{"compound": "2H-silicon carbide", "experimental value": "band gap = 3.33 eV (optical)", "method": "GW (G₀W₀@PBEsol)", "calculated band-gap energy [eV]": 3.17}
{"compound": "Hf3N4", "space_group": "Fd-3m", "experimental value": "Hf3N4 (cubic (c-Hf3N4), I-43d): band gap = 1.8 eV", "method": "HSE06@PBE", "calculated band-gap energy [eV]": 2.02}
{"compound": "RuPdSi2", "space_group": "P21", "system": "on the lattice of CoPdSi2", "method": "DFT-PBEsol", "calculated band-gap energy [eV]": 0.00}
{"compound": "spinel cobalt(II,III) oxide", "method": "DFT-PBEsol", "calculated band-gap energy [eV]": 0.19}
{"compound": "Al₂PAs", "space_group": "#6", "method": "HSEsol", "calculated band-gap energy [eV]": 1.82}
{"compound": "LaZnPO", "space_group": "P4/nmm", "system": "-1% biaxial strain in the (100) plane", "experimental value": "unstrained LaZnPO (P4/nmm): band gap = 1.5 eV (approximate)", "method": "DFT-r2SCAN", "calculated band-gap energy [eV]": 0.82}
{"compound": "CsLuS2", "space_group": "P63/mmc", "system": "+3% biaxial strain in the (0001) plane", "method": "PW91", "calculated band-gap energy [eV]": 2.30}
{"compound": "BiSbS₃", "space_group": "#5", "method": "DFT-HSE06", "calculated band-gap energy [eV]": 1.38}
{"compound": "Ta₄TiZrSi₁₂", "space_group": "#3", "method": "RPBE", "calculated band-gap energy [eV]": 0.00}
{"compound": "Pt2GeSi", "space_group": "P4/mmm", "system": "on the lattice of Ni2GeSi", "method": "WC", "calculated band-gap energy [eV]": 0.00}
{"compound": "MoVC2", "space_group": "Pmma", "method": "DFT-r2SCAN", "calculated band-gap energy [eV]": 0.00}
{"compound": "zinc-blende BP", "space_group": "F-43m", "experimental value": "band gap = 2.1 eV (indirect)", "method": "PBE+SOC", "calculated band-gap energy [eV]": 1.23}